Calculated properties

ZrVC2 in R-3m, (11-20) surface, 4.7 Å film
functional: LDA
calculated band gap: 0.00 eV

MoO<sub>3</sub>, Ta atom occupying a Mo lattice site (Ta<sub>Mo</sub>) in a sheet, 25% Ta substitution
functional: PBEsol
remark: doubtful
ionization energy: 8.37 eV

ordered Ge<sub>0.5</sub>Si<sub>0.5</sub>O<sub>2</sub>(001) surface in P2<sub>1</sub>/c, film thickness 7.0 Å
functional: PBEsol
ionization energy: 7.18 eV

SnHgNb<sub>6</sub> in Pm-3
functional: PBE
volume: 18.7 Å³ per atom

BiScLi<sub>2</sub>S<sub>4</sub>(010) surface in C2/m, film thickness 9.5 Å
functional: PET-OMat-S+D3(BJ) (machine-learned potential)
surface energy: 0.96 J/m²

NbKO<sub>3</sub> in Pm
functional: PBEsol
lattice constant a: 3.970 Å
lattice constant b: 3.970 Å
lattice constant c: 4.060 Å
experiment: NbKO3 (Pm): a = 4.05, b = 3.992, c = 4.021 Å (nanostructure, on the paper's own axes)

α-NiS
functional: MACE-MPA-0 (machine-learned potential)
volume: 13.5 Å³ per atom
experiment: volume 13.71 Å³/atom (300 K, diffraction)

VSe<sub>2</sub> in P-3m1, 2D sheet, 5 layers thick
functional: rev-vdW-DF2
calculated band gap: 0.00 eV

Mo<sub>2</sub>WTaS<sub>8</sub> in Pmm2, neutral vacant Mo site (Va<sub>Mo</sub>) (site 2 of 2), vs. pure elements, 24 atoms/cell
functional: PBE+D3(BJ)
formation energy: 6.94 eV

Al<sub>2</sub>Se<sub>3</sub>(010) surface in Cc, film thickness 6.7 Å
functional: r2SCAN
electron affinity: 3.60 eV

TiWGe<sub>2</sub> in Pmm2
functional: optB88-vdW
density of states within about 0.4 eV of the Fermi level: 0.481 states/eV per atom

Sn<sub>2</sub>Si<sub>3</sub>GeN<sub>8</sub> in Pm, In atom occupying a Sn lattice site (In<sub>Sn</sub>) (site 1 of 2), sublattice concentration 1/4
functional: r2SCAN
substitution energy: 1.59 eV

Pt3Cu in Pmmm, (110) surface, 9.0 Å film
functional: WC
density of states within about 0.2 eV of the Fermi level: 1.296 states/eV per atom

GaAl<sub>3</sub>As<sub>2</sub>Sb<sub>2</sub> in Pm
functional: AM05
calculated band gap: 0.15 eV

AuBiO<sub>3</sub> in Ama2
functional: SevenNet-l3i5 (machine-learned potential)
formation energy: -0.69 eV per atom

Sn<sub>3</sub>Ge<sub>2</sub>Si in P3m1, neutral vacant Ge site (Va<sub>Ge</sub>) (next to 1 Ge and 3 Sn), vs. pure elements, 24 atoms/cell
functional: PBE
remark: doubtful: it includes the strain energy of another functional's geometry
formation energy: 0.66 eV

ordered CdS<sub>0.6</sub>Se<sub>0.4</sub>(11-20) surface in R3m, film thickness 8.5 Å
functional: MS2
calculated smallest direct gap: 1.808 eV

TiHfPb<sub>2</sub>O<sub>6</sub> in I4/m
functional: PBEsol
highest zone-centre vibration of the computed cell: 801.8 cm⁻¹

NbTaAl<sub>2</sub>O<sub>8</sub> in Pnc2, neutral vacant Ta site (Va<sub>Ta</sub>), simulation box of 48 atoms
functional: r²SCAN0
remark: doubtful
calculated widest gap near the Fermi level: 3.808 eV

Sn<sub>2</sub>Pb<sub>3</sub>S<sub>5</sub> in C2/m, As atom occupying a S lattice site (As<sub>S</sub>) (site 2 of 3), sublattice concentration 1/15
functional: PBE
calculated gap between filled and empty levels: 0.000 eV

SnZnAs<sub>2</sub> in R3m, neutral Zn-on-As antisite (Zn<sub>As</sub>) (next to 1 Sn and 3 Zn), vs. pure elements, 28 atoms/cell
functional: r2SCAN
formation energy: 2.22 eV

Ca2NCl in P-3m1
functional: PBE
lattice constant a: 3.617 Å
lattice constant c: 6.891 Å

Mo<sub>3</sub>NbS<sub>8</sub> in P-6m2
functional: PBE
remark: doubtful
density of states within about 0.4 eV of the Fermi level: 0.185 states/eV per atom

Cr2Al, (110) film, about 8 Å thick, with Si for the outermost Al
functional: LDA
density of states within about 0.2 eV of the Fermi level: 0.858 states/eV per atom

AlGa<sub>4</sub>InN<sub>6</sub> in P3m1
functional: PBE0@PBE
calculated widest gap near the Fermi level: 2.686 eV
calculated gap between filled and empty levels: 2.686 eV

Al<sub>3</sub>In<sub>2</sub>As<sub>2</sub>P<sub>3</sub> in Cm
functional: HSEsol
remark: doubtful: it includes the strain energy of another functional's geometry
energy of mixing from In2Al3P5 and In2Al3As5 in the Imm2 structure: 3.411 meV/atom

CuNi in P4/nmm
functional: PBEsol
calculated band gap: 0.00 eV

NiSi, (001) slab, thickness ~8 Å, Pd replacing the outermost Ni atoms
functional: PBEsol
work function: 4.65 eV

Ga<sub>4</sub>ScYN<sub>6</sub> in Cm, Zn atom occupying a Ga lattice site (Zn<sub>Ga</sub>) (site 2 of 2), 25% Zn substitution
functional: LDA
net spin moment of the cell: 0.965 μB
largest spin moment on one atom: 0.299 μB

NiAs-type PtBi in P63/mmc
functional: PBE
remark: doubtful
density of states within about 0.4 eV of the Fermi level: 0.566 states/eV per atom

TiAl2 in Cmmm
functional: PBE
density of states within about 0.4 eV of the Fermi level: 0.496 states/eV per atom

Hf2SSe3 in P3m1, Br substituting for S, 1 in 4
functional: PBE+D3(BJ)
substitution energy: 0.37 eV